| compound | symmetry | case | lab value | method | remark | result |
|---|---|---|---|---|---|---|
| Cu3Ti-type Cu3Sn | - | (001)-plane biaxial strain: +3.6% | - | GGA-PBEsol | - | DOS near EF (about ±0.2 eV) 0.252 states/eV per atom; average in-plane stress (σxx + σyy)/2 (tensile > 0) 4.685 GPa |
| rhombohedral VHfCN | R3m | - | - | GGA-PBEsol | - | a 3.076 Å; lattice constant c 14.93 Å; ρ 10.40 g/cc; average nearest-neighbor distance ⟨dNN⟩ 2.136 Å; shortest N–X distance (X in the first shell) 2.149 Å; maximum first-shell bond length around nitrogen 2.215 Å |
| rhombohedral Al2O3 | R-3 | (0001)-plane biaxial strain: -4.5% | unstrained Al2O3 (phase not stated): density 3.9 g/cm³ (fiber) | GGA-PBE | - | a 4.631 Å; lattice constant c 13.83 Å; ρ 3.954 g/cc; average nearest-neighbor distance ⟨dNN⟩ 1.816 Å; shortest O–X distance (X in the first shell) 1.797 Å; maximum first-shell bond length around oxygen 1.980 Å |
| rhombohedral InGaAl2O6 | R3 | P = 5 GPa | - | GGA-PBEsol | - | total (electronic + ionic) dielectric constant 12 |
| cubic SnPb3Te4 | Pm-3m | - | - | HSE06 hybrid DFT | - | computed E_gap 0.2 eV |
| tetragonal MnFePtCo | P4mm | (100)-plane biaxial strain: -1.2% | - | GGA-PBEsol | doubtful | volume per atom 12 Å³ per atom |
| tetragonal Ba2ZrTiO6 | P4/mmm | (110)-plane biaxial strain: -1.6% | - | SevenNet-0+D3(BJ) (machine-learned potential) | - | volume per atom 14 Å³ per atom |
| Al6P5As | P3m1 | at 1 GPa | - | GGA-PBEsol | - | electron effective mass 0.32 m_e |
| Cd2PCl | R3m | - | - | PBE+D3(BJ) | - | volume per atom 28 Å³ per atom |
| TlBr | - | sheet, in-plane εxx = εyy = +3.2% | - | GGA-PBE | without LO-TO splitting | ω_max(Γ) 114 cm-1 |
| orthorhombic Tl6SiGeF14 | Cmmm | (100)-plane biaxial strain: +1.2% | - | GGA-PBEsol | - | elastic strain energy 0.562 meV/atom; average in-plane stress (σxx + σyy)/2 (tensile > 0) 0.695 GPa |
| ZrGeO4 | P21 | - | - | GGA-PBE | doubtful: it includes the strain energy of another functional's geometry | formation energy -2.3 eV atom⁻¹ |
| K2TaNbO6 | R3m | - | - | PBE0@PBE | - | computed minimum direct band gap 4.659 eV |
| B2 ZnY | - | - | Debye temperature 307 K (from the elastic constants, on a single crystal) | MACE-MPA-0 (machine-learned potential) | - | vL (polycrystal) 4.191 km/s; polycrystalline transverse sound velocity 2.360 km/s; θD from elastic constants 275.4 K |
| monoclinic Ge2SSe3 | C2 | - | - | HSE06@PBE | - | computed minimum direct band gap 2.707 eV |
| normal spinel MgGa2O4 | - | (001)-plane biaxial strain: +3% | - | revPBE | - | elastic strain energy 9.785 meV/atom; average in-plane stress (σxx + σyy)/2 (tensile > 0) 4.522 GPa |
| tetragonal MgAg6 | I4/mmm | uniaxial strain ∥ [100]: +1% | - | vdW-DF-cx | - | volume per atom 17 Å³ per atom |
| Zr2Au2In | P4/mbm | on the lattice of Zr2Ni2In | - | BLYP | - | DOS near EF (about ±0.2 eV) 0.558 states/eV per atom |
| ZnFeO2 | P4/mmm | - | - | AM05 | - | DOS near EF (about ±0.2 eV) 0.467 states/eV per atom; mean carrier speed at the Fermi energy 3.913 10⁵ m/s; electron spin polarization in an energy window around EF -55.94 %; largest local magnetic moment (spin contribution) 2.561 μB |
| orthorhombic K2Au3 | Immm | +3.6% biaxial strain parallel to (001), zero out-of-plane strain | - | r2SCAN meta-GGA | - | average nearest-neighbor distance ⟨dNN⟩ 3.076 Å; shortest K–X distance (X in the first shell) 3.409 Å; maximum first-shell bond length around potassium 4.001 Å |
| hexagonal NbP | P-6m2 | - | - | PET-OMat-S (machine-learned potential) | - | volume per atom 16 Å³ per atom |
| orthorhombic BiSbTe3 | Pmc2_1 | (001)-plane biaxial strain: -0.8% | - | HSE06@PBE | - | computed minimum direct band gap 0.723 eV |
| Al4TeSe2S | - | sheet, in-plane εxx = εyy = +6% | - | DFT-LDA | doubtful | ionization potential 5.8 eV |
| Heusler FeCo2Ge | Fm-3m | - | net moment 1.44 μB/atom | r2SCAN meta-GGA | - | magnetic moment 1.5 Bohr magnetons per atom |
| tetragonal RbZn4As3 | P4/mmm | (001)-plane biaxial strain: -0.75% | - | GGA-PBE | - | elastic strain energy 0.723 meV/atom; average in-plane stress (σxx + σyy)/2 (tensile > 0) -0.633 GPa |
| trigonal Sn3MoS2Se6 | P3m1 | - | - | HSE06 hybrid DFT | - | computed E_gap 0.0 eV |
| orthorhombic Ga2Al2SbAs3 | Amm2 | uniaxial strain ∥ [010]: +0.75% | - | HSE06 hybrid DFT | - | computed E_gap 1.2 eV |
| trigonal TaSi2C3 | P3m1 | - | - | AM05 | doubtful: it includes the strain energy of another functional's geometry | formation energy 0.0 eV atom⁻¹ |
| monoclinic ZrTi3O8 | C2/m | P = 6 GPa | - | PET-OMAD-S (machine-learned potential) | - | volume per atom 11 Å³ per atom |
| trigonal HgZnO2 | P3m1 | - | - | r2SCAN meta-GGA | - | formation energy -0.9 eV atom⁻¹ |
| orthorhombic ScBN2 | Amm2 | - | - | r2SCAN meta-GGA | doubtful: so small a gap may close between the k-points | computed E_gap 0.0 eV |
| monoclinic In2GaP2As | Cm | - | - | PET-OMat-S (machine-learned potential) | - | incompressibility 57 GPa |